Simulation summary

Compound; Space group; experimental value; Functional; Result
hcp hafnium; -; C33 = 196.9 GPa (α, hcp, single crystal, 298 K, adiabatic), C44 = 55.7 GPa (single crystal, 300 K), C66 = 52 GPa (single crystal, 298 K); r2SCAN+D3; "elastic stiffness c33 208 GPa; elastic stiffness c44 61.5 GPa; elastic stiffness c66 61.3 GPa"
Ni2SiO4; Fd-3m; bulk modulus = 227 GPa (spinel, single crystal, static compression XRD); rev-vdW-DF2; incompressibility 208 GPa
phenacite-type dilithium molybdate; -; static permittivity = 5.5 (ceramic, microwave frequency, sintered at 540 C); PBE0; ε(0) 5.3
ZnCr2O4; Fd-3m; volume = 10.32 Å³/atom (298 K, diffraction); r2SCAN0; volume 10.2 Å³/atom
Ba3P3O10Cl; Pca2_1, #29; volume = 16.64 Å³/atom (293 K, diffraction); PBE0; volume 16.9 Å³/atom
beta′-CuZn; -; formation enthalpy = -24.1 kJ/mol, or -0.125 eV/atom (ordered); r2SCAN+rVV10; heat of formation -0.11 eV/atom
orthorhombic zinc monoantimonide; -; shear modulus = 32.16 GPa (single crystal, 300 K, Hill average of ultrasonic elastic constants), Young's modulus = 80.6 GPa (single crystal, 300 K, Hill average of ultrasonic elastic constants), Poisson's ratio = 0.253 (single crystal, 300 K, Hill average of ultrasonic elastic constants); vdW-DF2; "orientation-averaged shear modulus G 12.0 GPa; aggregate Young's modulus 31.7 GPa; Poisson coefficient ν in the isotropic approximation 0.322; elastic stiffness c11 37.7 GPa; elastic stiffness c12 25.8 GPa; elastic stiffness c13 25.8 GPa"
NaGe3P3; Pmc2_1, #26; a = 3.628, b = 8.407, c = 10.332 Å (93 K, diffraction, on the paper's own axes); r²SCAN; "a-axis length 3.633 Å; b 8.423 Å; c-axis lattice parameter 10.448 Å"